Calculations on Ti-doped polar orthorhombic HfO2 (Pca2₁) with Ti on 12.5% of cation sites ((001) film at -2% biaxial strain, one quasi-random Hf28Ti4O64 cell) with r²SCAN+rVV10 (remark: not checked against measurements) yield a unit-cell parameter a of 5.108 Å, a lattice constant b of 4.878 Å and a c of 5.079 Å.
Calculations on rock-salt MgO with 4 Be for Mg in 16 formula units (one quasi-random cell, (001) film at 0% biaxial strain, space group P1, pseudocubic axes a ≤ b) with PBEsol (remark: not checked against measurements) yield a cell parameter a of 4.163 Å, a lattice parameter b of 4.168 Å, a lattice constant c of 4.197 Å, a formula unit volume Vfu of 18.19 Å³ and a largest deviation of α, β or γ from 90° of 1.4 degrees.
With r²SCAN+rVV10, we obtain for wurtzite Al0.67Sc0.33N with In on 12.5% of the cation sites (stress-free, one quasi-random Al26Sc16In6N48 cell) (remark: not checked against measurements) a unit-cell parameter a of 3.311 Å and a c of 5.095 Å.
With r2SCAN, we obtain for the Lu-Zn compound LuZn2 in Imma (axes a < b < c) an a-axis lattice constant of 4.354 Å, a lattice parameter b of 6.828 Å and a lattice constant c of 7.467 Å.
With LDA, we obtain for B3-type AlN with Gd at 8.33% cation-site occupancy (stress-free, one quasi-random Al44Gd4N48 cell) (remark: not checked against measurements) a unit-cell parameter a of 4.416 Å.
With r2SCAN, we obtain for CaAuGa in Pnma (axes b < a < c) an a-axis lattice constant of 7.296 Å, a lattice parameter b of 4.545 Å and a lattice constant c of 7.671 Å. When it is measured, a = 7.282, b = 4.542, c = 7.733 Å (diffraction, on the paper's own axes).
Calculations on NaCl-type Al0.67Sc0.33N with magnesium substituting for 12.5% of the cations and charge-balancing vacancies at 4.17% of the nitrogen positions (stress-free, one quasi-random Al26Sc16Mg6N46 cell) with LDA (remark: not checked against measurements) yield a unit-cell parameter a of 4.222 Å.
With r2SCAN, we obtain for lutetium-doped Al0.83Sc0.17N, hexagonal BN-like polymorph with planarity enforced, 2.08% cation-site doping (stress-free, one quasi-random Al39Sc8LuN48 cell) (remark: not checked against measurements) a unit-cell parameter a of 3.378 Å and a c of 4.233 Å.